Computed values

compound	symmetry	theory	remark	energy of formation [eV/atom]	expt.
MgZn7Si4	No. 215	BEEF-vdW	-	0.10	-
CaAg2Zn2	No. 139	hybrid DFT (HSE06)	-	-0.17	-
Cd2HgBe2Te5	No. 160	SevenNet-0+D3(BJ) (machine-learned potential)	-	-0.23	-
BaLaAg2Sb2	No. 164	DFT (LDA)	doubtful: it includes the strain energy of another functional's geometry	-0.76	-
Ni2CuZn4	No. 139	hybrid DFT (HSE06)	-	-0.15	-
Ru3Rh2Pt	P3m1	hybrid DFT (HSE06)	-	0.06	-
Si3N2O3	No. 63	DFT (PBEsol)	-	-1.89	-
Sr2LaTaO6	No. 12	DFT (LDA)	doubtful: it includes the strain energy of another functional's geometry	-3.44	-
RbLiMg3O4	No. 8	hybrid DFT (HSE06)	-	-2.28	-
ZrTiS4Br4	No. 5	r2SCAN+D3(BJ)-ATM	-	-1.40	-
TiMo2Pt	No. 131	DFT (r2SCAN)	-	-0.34	-
Rb4Li4Te3Se	No. 107	PET-OMat-S (machine-learned potential)	-	-1.10	-
NbZrTa2N4	No. 25	DFT (r2SCAN)	-	-1.41	-
TaW3N4	Cmm2	hybrid DFT (HSE06)	doubtful: it includes the strain energy of another functional's geometry	-0.34	-
Bi2SO6	No. 68	DFT (r2SCAN)	-	-1.44	-
HfTaCSb	No. 186	PET-OMat-S (machine-learned potential)	-	-0.55	-
Li2MgSnSe4	I-4	DFT (LDA)	-	-0.93	-
Hf2VS3Se3	No. 156	optB88-vdW	doubtful: it includes the strain energy of another functional's geometry	-1.27	-
YFeSi	No. 129	optB88-vdW	-	-0.65	-
LaScNi2Al2	No. 164	hybrid DFT (HSE06)	-	-0.54	-
Cu3Pt	No. 139	hybrid DFT (HSE06)	-	-0.17	Cu3Pt (Pm-3m): formation enthalpy -43.19 kJ/mol (powder, direct synthesis calorimetry)
Cd3Be2SSe4	No. 160	hybrid DFT (HSE06)	-	-0.73	-
Ru3AlNi2	No. 156	DFT (r2SCAN)	-	-0.08	-
TiMoSe4	No. 187	MACE-MPA-0 (machine-learned potential)	doubtful: it includes the strain energy of another functional's geometry	-0.82	-
V2Os	P-3m1	DFT (r2SCAN)	-	-0.43	-
Sr2ScO3Cl	No. 129	SevenNet-l3i5+D3(BJ) (machine-learned potential)	-	-3.15	-
Ni2CuGa	No. 119	DFT (r2SCAN)	-	-0.19	-
Zr2Co3Al	No. 166	DFT (PBEsol)	-	-0.46	-
pyrite-type GeO2	-	RPA@r2SCAN	-	-1.65	GeO2 (amorphous): formation enthalpy -128.3 kcal/mol (298 K, glass)
Ga3AlAsSb3	Pmm2	rev-vdW-DF2	doubtful: it includes the strain energy of another functional's geometry	-0.18	-
VTa2B2	No. 127	SCAN	-	-0.75	-
CaNbSbO6	No. 8	DFT (PBEsol)	-	-2.35	-